DFT results

Task: estimate the MEAM (force field) result for Si7C (Pmm2).
Answer: atomic volume 18 Å3/atom

Q: What does r²SCAN give for In2AuPd (P4/mmm) (at 10 GPa)?
A: The density of states within about 0.2 eV of the Fermi energy is 0.239 states/eV per atom and the Fermi-surface average of vF is 11.63 10⁵ m/s.

Task: estimate the HSE result for SnCsTeS2 (P1).
Answer: calculated band gap 2.0 eV

Q: What does r²SCAN give for In2NP (P3m1) ((0001)-plane biaxial strain: +1.5%)?
A: The (0001) out-of-plane strain is -1.209 %.

Task: estimate the HSE result for HgHfF6 (R-3).
Answer: ΔHf -3.0 eV per atom

Task: estimate the r²SCAN result for Bi2CaO6 (P-31m) (remark: without LO-TO splitting).
Answer: top zone-centre optical mode 578 cm⁻¹

Task: estimate the HISS+SOC result for Al3Ga3B2Sb8 (R3m) (remark: doubtful: so small a gap may close between the k-points).
Answer: calculated band gap 0.1 eV

Q: What does optB88-vdW give for Ir2Na (Fd-3m)?
A: The atomic volume is 17 Å3/atom.

Q: What does r²SCAN give for ZnHgS2 (Pmn2_1)?
A: The atomic volume is 22 Å3/atom.

Task: estimate the optPBE-vdW result for AlCdAsO (Pca2_1).
Answer: hole effective mass mh* harmonically averaged over directions 0.559 m₀

Q: What does GGA-PBEsol give for ScTiCo4 (F-43m)?
A: The ΔHf is -0.3 eV per atom.

Q: What does HSE give for Al2MoW (Cmmm)?
A: The calculated band gap is 0.0 eV.

Q: What does HSE06+D3(BJ) give for Sn2TeSe4S2 (C2)?
A: The hole effective mass mh* harmonically averaged over directions is 0.457 m₀, the G_VRH is 21.23 GPa, the Hill-averaged Young's modulus is 53.69 GPa, the highest phonon frequency at q = 0 for the cell used in the calculation is 306.0 cm⁻¹, the ΔH_mix relative to Sn2TeS6 (P-31m) and Sn2TeSe6 (P-31m) is 3.636 meV/atom and the ν (Hill average) is 0.264.

Task: estimate the HSE result for MnVCs2F6 (Fm-3m) (using the Rb2VMnF6 cell parameters).
Answer: largest atomic spin magnetic moment 4.471 Bohr magnetons

Task: estimate the revTPSS result for WFe3Si2 (P4/mmm) (+1.5% uniaxial strain along [100]).
Answer: density of states within about 0.2 eV of the Fermi energy 0.455 states/eV per atom

Q: What does r²SCAN give for ZnMg4O5 (Immm) (at 6 GPa)?
A: The lattice parameter along the a axis is 2.948 Å, the length of lattice vector b is 4.166 Å, the cell parameter along the c axis is 14.73 Å, the ρ_calc is 4.452 g cm⁻³, the average distance from each atom to its closest neighbor is 2.073 Å and the shortest Mg–X distance (X in the first shell) is 2.061 Å.

Task: estimate the EAM (force field) result for Mo5Ti3 (Cmmm).
Answer: incompressibility 193 GPa

Task: estimate the r²SCAN result for Ga8NP7 (P-4m2).
Answer: ΔHf -0.5 eV per atom

Task: estimate the r²SCAN result for Bi2MgF8 (C2/m).
Answer: atomic volume 14 Å3/atom

Task: estimate the r²SCAN result for CaYPt2 (Fm-3m).
Answer: electron-phonon coupling constant λ 0.229 and 300 K electron mean free path 16.57 nm

Q: What does HISS give for NiZr3O (Cmcm) ((001)-plane biaxial strain: +2%)?
A: The atomic volume is 16 Å3/atom.

Task: estimate the HSE06+BSE result for HfLu2O5 (Cmcm).
Answer: BSE refractive index at 589 nm 1.969

Q: What does HSE give for Pd2WTi3 (Cmmm) (at 4.5 GPa)?
A: The min. optical phonon freq. at Γ (imag. as negative) is 91.60 cm⁻¹.

Task: estimate the EAM (force field) result for Ag2CuZr (I-4m2) (remark: without LO-TO splitting).
Answer: top zone-centre optical mode 193 cm⁻¹

Q: What does r²SCAN+D3(BJ)+SOC give for Na3H2F (P-3m1)?
A: The me* is 0.52 m₀.

Task: estimate the GGA-PBEsol result for VZrHf2N4 (P3m1).
Answer: incompressibility 278 GPa

As measured, unstrained SnS (alpha-SnS, orthorhombic Pnma) has a smallest direct gap of 1.3 eV (single crystal, 300 K, spectroscopic ellipsometry).
Task: estimate the HSE result for alpha-SnS ((001)-plane biaxial strain: +3%).
Answer: calculated minimum direct band gap 1.817 eV, energy difference ΔE with respect to the unstrained lattice 4.944 meV/atom and average in-plane stress (σxx + σyy)/2 (tensile > 0) 1.006 GPa

Task: estimate the PET-MAD-S 1.6 (machine-learned potential) result for TaRb3Te2Po2 (Fmm2).
Answer: ΔHf -0.9 eV per atom

Q: What does PET-OMat-S (machine-learned potential) give for In2B3P4As (R3m)?
A: The ΔHf is 0.0 eV per atom.

Task: estimate the r²SCAN+SOC result for Al3CuLa2CaGe2 (Amm2).
Answer: atomic volume 22 Å3/atom

Q: What does rVV10 give for WMo3S12 (P4)?
A: The me* is 0.40 m₀.

Q: What does GGA-PBEsol give for AlGa3N4 (P-43m) (uniaxial strain ε = -0.8% along [001])?
A: The atomic volume is 11 Å3/atom.